PBE+U run on Cr2CdSr2O7 (C2/c, #15) finished: mean atomic volume = 16.4 Å3/atom
DFT-PBE run on InAuK2I6 (P4/mmm, #123), at 4 GPa finished: theoretical band-gap energy = 0.00 eV
DFT-r2SCAN run on Al2Ga3N5 (R3m, #160), (0001) in-plane biaxial strain of +0.75% finished: mean atomic volume = 11.2 Å3/atom
DFT-PBEsol run on V6As5P (P-62m, #189) finished: N(E) within ~0.4 eV of E_F = 0.704 states/eV per atom
DFT-HSE06 run on 1T-HfSe2 (P-3m1) finished: theoretical band-gap energy = 0.89 eV [observed: band gap 1.13 eV (1T octahedral layered)]
DFT-PBE run on MnInSr2O5F (Pmmm, #47) (remark: not the ground state) finished: magnetization M = 0.30 μB/atom
DFT-HSE06 run on Al3Sc2B3N8 (Pm, #6), at 2 GPa finished: theoretical band-gap energy = 3.49 eV
DFT-PBEsol run on SnRbCsF6 (P3m1, #156), (10-10) in-plane biaxial strain of -1% finished: mean atomic volume = 17.8 Å3/atom
PET-MAD-S 1.6 (machine-learned potential) run on InSbS3, nanosheet finished: formation energy = -0.49 eV per atom
optB88-vdW run on SnHfO3 (R-3), -3% biaxial strain in the (0001) plane finished: mean atomic volume = 17.2 Å3/atom
DFT-PBEsol run on MgPb4S3Se2 (Cm), +4.5% shear strain between [001] and [010] finished: harmonic mean of the directional hole effective masses = 0.216 m_e
DFT-PBEsol run on vacancy-ordered double perovskite Cs2PtCl6 (Fm-3m), -1.5% biaxial strain in the (001) plane (remark: without LO-TO splitting) finished: maximum zone-center phonon frequency (no LO-TO splitting) = 334 1/cm [observed: unstrained Cs2PtCl6 (Fm-3m): highest zone-centre phonon 338.9 cm⁻¹ (low-temperature Raman)]
DFT-PBEsol run on SnZnHgS4 (I-4, #82), under uniaxial strain of -1.5% in the [110] direction finished: mean atomic volume = 23.6 Å3/atom
DFT-HSE06 run on rock-salt tin(II) selenide finished: theoretical smallest valence-to-conduction band gap at the same k-point = 0.284 eV [observed: SnSe (orthorhombic (GeS-type, Pnma)): smallest direct gap 1.07 eV (single crystal, 20 K, photoreflectance)]
DFT-PBE run on CsCl-type InRh (Pm-3m) finished: N(E) within ~0.2 eV of E_F = 0.589 states/eV per atom, average band velocity magnitude at E_F = 3.942 10⁵ m/s
revPBE run on Al3NiPt (P3m1, #156) finished: mean atomic volume = 15.4 Å3/atom
DFT-PBE run on Fe4ScLa (F-43m, #216) finished: magnetization M = 1.13 μB/atom
RPBE run on LuNbO4 (Cmmm) (remark: doubtful) finished: harmonic mean of the directional hole effective masses = 3.782 m_e
DFT-PBE run on Mg3SSeTe (Imm2, #44) finished: effective mass of electrons = 0.22 m_e
DFT-PBEsol run on Sc2InN3 (P-3m1), at 1.5 GPa finished: effective mass of electrons = 0.51 m_e
PET-OMat-S (machine-learned potential) run on CSi5 (P3m1, #156) finished: G_VRH = 60.69 GPa, VRH-averaged elastic modulus E = 151.2 GPa, C11 = 165.2 GPa, C12 = 50.02 GPa, C13 = 57.34 GPa, C33 = 247.4 GPa
MACE-MPA-0 (machine-learned potential) run on SnPtCdLi (F-43m, #216) finished: incompressibility = 83 GPa
MACE-MPA-0 (machine-learned potential) run on Ge2Pb3C3Sn2 (P3m1) finished: G_VRH = 13.37 GPa, VRH-averaged elastic modulus E = 37.39 GPa, C11 = 97.72 GPa, C12 = 51.26 GPa, C13 = 42.75 GPa, C33 = 83.36 GPa
DFT-PBE run on VPtSi (F-43m) finished: N(E) within ~0.2 eV of E_F = 0.785 states/eV per atom, average band velocity magnitude at E_F = 1.686 10⁵ m/s, spin polarization near the Fermi level = 96.93 %, maximum local spin moment = 0.971 Bohr magnetons